When CaNa₂Se₂ (space group Ibam) is calculated with DFT (LDA), the volume is 28.5 Å³/atom. When AlGaIn₂N₄ (space group P3m1) (P3m1 order with 10% unlike pairs) is calculated with HSE06@PBE, the calculated band gap is 1.34 eV. When Ta2Ti2CN3 (space group Cm) is calculated with LAK (remark: doubtful: it includes the strain energy of another functional's geometry), the energy of formation is -1.15 eV/atom. We ran HSE06@PBE on Zn2CdO3 (space group Cmc21) (+3% biaxial strain in the (001) plane, other dimensions held) and found that its calculated smallest direct gap is 1.754 eV. When Rb2O6IBr (space group Cm) is calculated with DFT-PBEsol, the hole mass (harmonic mean over directions) is 0.923 m_e, the shear modulus (Hill average) is 15.54 GPa, the Young's modulus (Hill average) is 38.12 GPa, the Poisson's ratio (Hill average) is 0.227, the longitudinal speed of sound in a polycrystal is 3.151 km/s and the transverse speed of sound in a polycrystal is 1.873 km/s. We ran DFT-PBEsol on Sn₄Ni₃ (space group C2/m) (-0.5% uniaxial strain along [001]) and found that its lattice constant a is 12.13 Å, its lattice constant b is 4.042 Å, its lattice constant c is 5.162 Å, its density is 8.853 g/cm³, its mean distance to the nearest neighbour is 2.568 Å and its shortest distance from Ni to its first shell of neighbours is 2.516 Å. When Sn4Ni3 (C2/m) is measured, a = 12.214, b = 4.06, c = 5.219 Å (diffraction, on the paper's own axes). When unstrained Sn4Ni3 (C2/m) is measured, the density is 8.65 g/cm³ (298 K). We ran DFT-PBE on B20 nickel monosilicide (-4.5% uniaxial strain along [111], other dimensions held) and found that its mean distance to the nearest neighbour is 2.337 Å, its shortest distance from Si to its first shell of neighbours is 2.296 Å and its longest distance from Si to its first shell of neighbours is 2.421 Å. When ZrGeO4 (space group I-4m2) is calculated with DFT-PBEsol (remark: doubtful), the hole mass (harmonic mean over directions) is 5.237 m_e.